Q: What does Stillinger-Weber (force field) give for Cd3 S2 Se2 Zn1 (Pm) ((001)-plane biaxial strain: -2.4%)?
A: The volume is 24.1 Å³/atom.

Task: estimate the rev-vdW-DF2 result for O5 W1 Zr1 (Pm) ((001)-plane biaxial strain: +2%).
Answer: volume 14.0 Å³/atom

Q: What does GGA-PBEsol give for Co1 Fe3 Ni3 (Imm2)?
A: The volume is 10.7 Å³/atom.

Q: What does r2SCAN meta-GGA give for β-ZrPt?
A: The volume is 18.7 Å³/atom.
In experiments on ZrPt (Pm-3m), the volume is 18.13 Å³/atom (diffraction).

Q: What does GGA-PBEsol give for Bi1 Tl1 (R$\bar{3}$m)?
A: The volume is 29.8 Å³/atom.

Q: What does PBE+D3(BJ) give for MoReS2Se2 (P-6m2) (+1.5% uniaxial strain along [11-20])?
A: The volume is 18.1 Å³/atom.

Q: What does PET-MAD-S 1.6 (machine-learned potential) give for alpha-Ga4GeO8 (C2/m) (at 3 GPa)?
A: The volume is 10.7 Å³/atom.
When Ga4GeO8 (C2/m) at ambient pressure is measured, the volume is 10.84 Å³/atom (diffraction).

Q: What does rev-vdW-DF2 give for TaN (P63/mmc)?
A: The volume is 10.6 Å³/atom.
As measured, it has a volume of 9.89 Å³/atom (diffraction).

Q: What does GGA-PBEsol give for AlTaO$_{4}$ (aluminum orthotantalate) (C2/c) ((001)-plane biaxial strain: +1.5%)?
A: The volume is 9.6 Å³/atom.
In the lab, unstrained AlTaO4 (C2/m) shows a volume of 11.73 Å³/atom (diffraction).

Task: estimate the DFT-LDA result for Hf1 N2 V1 (P$\bar{6}$m2) ((0001)-plane biaxial strain: +1.2%).
Answer: volume 9.8 Å³/atom

Task: estimate the GGA-PBE result for Li18 Pb5 Si3 (P3m1).
Answer: volume 18.3 Å³/atom

Q: What does GGA-PBE give for spinel cadmium selenochromite?
A: The volume is 22.9 Å³/atom.
In the lab, CdCr2Se4 (Fd-3m) shows a volume of 22.12 Å³/atom (diffraction).